Calculated properties

With PET-OMat-S (machine-learned potential), we obtain for TiNb2AlC2 (P3m1) (remark: without LO-TO splitting) a maximum zone-center phonon frequency (no LO-TO splitting) of 638 cm-1.

Calculations on TiNbGe4 (F222, orthorhombic) with HSE06 hybrid DFT yield a calculated VBM–CBM gap of 0.00 eV.

With r2SCAN meta-GGA, we obtain for CdHgZn4S6 (P3m1, trigonal) a calculated E_g^dir of 1.188 eV.

Calculations on TiBiS2 (P-6m2, hexagonal) (on the lattice of TiBiSe2) with r2SCAN meta-GGA yield a magnetization M of 0.21 μB/atom.

Calculations on Ag2SnS2Te (Imm2, orthorhombic) with r2SCAN meta-GGA (remark: doubtful) yield a hole effective mass m_h* harmonically averaged over directions of 0.192 m0.

Calculations on stannite Cu2MnSnSe4 (I-42m, tetragonal) with r2SCAN meta-GGA yield a calculated VBM–CBM gap of 0.00 eV. As measured, Cu2MnSnSe4 (kesterite, I-4) has a band gap of 0.88 eV (direct).

Calculations on Si3Ge2Sn (I-4m2) (-3.6% uniaxial strain along [001], other dimensions held) with r2SCAN meta-GGA yield a mean nearest-neighbor separation of 2.408 angstrom, a shortest Sn–neighbor distance in the first coordination shell of 2.556 angstrom and a first-shell Sn bond distance (max.) of 2.556 angstrom.

With HSE06 hybrid DFT, we obtain for InSb (P4/nmm, tetragonal) an average volume per atom of 29.0 Å³ per atom. In experiments on InSb (F-43m), the volume is 34.12 Å³/atom (diffraction).

Calculations on Y4AsSbBi2 (P2/m, monoclinic) with r²SCAN+SOC yield an average DOS within approximately ±0.2 eV of the Fermi level of 0.140 states/eV per atom.

Calculations on InAsO4 (I-4, tetragonal) with r2SCAN meta-GGA (remark: doubtful) yield a hole effective mass m_h* harmonically averaged over directions of 4.261 m0.

Calculations on Pb6SiO8 (F-43m) with DFT (PBEsol) yield a hole effective mass m_h* harmonically averaged over directions of 2.102 m0, a G_H of 21.54 GPa, a modulus of elasticity (Hill average) of 53.93 GPa, an elastic constant C11 of 56.17 GPa and an elastic constant C12 of 26.28 GPa.

With r2SCAN meta-GGA, we obtain for KLi2Bi (Pmmn) an E_f of -0.61 eV atom⁻¹.